Simulation summary

HfS8V4 [P63/mmc, #194]; r2SCAN; net magnetic moment μ: 0.00 μB per atom
Ge2PdSr2 [C2/m, #12]; r2SCAN; mean atoms-in-molecules (AIM) basin volume for Sr: 20.4 Å^3; mean atoms-in-molecules (AIM) basin volume for Pd: 27.5 Å^3; mean atoms-in-molecules (AIM) basin volume for Ge: 30.7 Å^3
Ti4PdPt [P4/mmm]; r2SCAN; Fermi-level density of states: 0.53 per eV per atom
Ag4In2Zn [C2/m, #12]; r2SCAN; 46 component of the elastic stiffness tensor in Voigt notation: 4.4 GPa
CoO5RhSr2 [Cmc21, #36]; r²SCAN+U; electron effective mass: 8.80 m_0
GaRh [P213, #198]; r2SCAN; V/N: 14.0 A^3/atom [lab value: GaRh (Pm-3m): volume 13.55 Å³/atom (diffraction)]
BiCa2Sb2 [Immm, #71]; r²SCAN+rVV10; enthalpy of formation: -0.83 eV atom⁻¹
Cu3SnSeS3 [Cm]; r2SCAN (remark: metallic, and in good metals electrons carry most of the heat); bulk-to-shear modulus ratio: 2.79; P-wave velocity VP: 4.76 km s⁻¹; transverse elastic wave velocity vt: 2.34 km s⁻¹; vm: 2.63 km s⁻¹; TD: 289 K; minimum lattice contribution to the thermal conductivity: 0.72 W m-1 K-1
ClHoO3Te [Pnma, #62]; r2SCAN; me*[010]: 0.90 m_0; electron effective mass along [100]: 5.6 m_0; electron effective mass me* along the c direction: 8.5 m_0
Zn4MnTe4Se [I-4]; r²SCAN+rVV10; enthalpy of formation: -0.57 eV atom⁻¹
Cl2Ge [C2/c, #15]; r²SCAN + SOC; hole-band spin splitting: 0.00 meV; valence-band spin-splitting coefficient α: 0.00 eV Å; conduction band spin-splitting energy: 0.00 meV; conduction band spin splitting parameter αc: 0.00 eV Å
VBr3 [P-1]; r²SCAN+U+rVV10; electron effective mass: 5.10 m_0
CuO [I4/m, #87]; r²SCAN+U; mean net atomic charge of Cu from Bader analysis: 1.15 e; mean net atomic charge of O from Bader analysis: -1.15 e
Ag3Sr3Zn2 [Cmcm, #63]; r2SCAN; enthalpy of formation: -0.27 eV atom⁻¹
Na3Np2PuS6 [C2/m, #12]; HSE06; calculated band gap: 1.31 eV
Ni3Se4Te2 [C2/m, #12]; HSE06; calculated band gap: 0.00 eV
MgS3Zr [P21/m, #11]; r2SCAN; number of 4d electrons per zirconium atom in filled states: 2.6; number of 3p electrons per sulfur atom in filled states: 4.9; S 3p-band center vs. VBM (occupied states): -2.12 eV
Sc2AgZn2 [P4/mbm]; r2SCAN; resistivity–mean free path product along the worst axis: 20.5 ×10⁻¹⁶ Ω m²
orthorhombic GeS; r²SCAN+rVV10; bulk modulus B: 31 GPa [lab value: bulk modulus 40.7 GPa (alpha-SnS type)]
MoNiRu [P21/m, #11]; r2SCAN; intraband plasma frequency: 4.09 eV; √⟨v_F²⟩: 3.25 ×10⁵ m/s; ρ·λ: 10.7 ×10⁻¹⁶ Ω m²; minimum plasma frequency: 3.73 eV; maximum Drude plasma frequency: 4.45 eV; ρ0λ along the best axis: 9.86 ×10⁻¹⁶ Ω m²
CuNiTe2 [P-4m2, #115]; r²SCAN+rVV10; mean net atomic charge of Cu from Bader analysis: 0.15 e; mean net atomic charge of Ni from Bader analysis: 0.08 e; mean net atomic charge of Te from Bader analysis: -0.12 e
Bi2Sc6SnTe3 [C2/m, #12]; r²SCAN+rVV10; enthalpy of formation: -1.08 eV atom⁻¹
BaCoH6Li [P312, #149]; r2SCAN; electron effective mass: 1.90 m_0
Pb3Th5 [P63/mcm, #193]; r2SCAN; enthalpy of formation: -0.39 eV atom⁻¹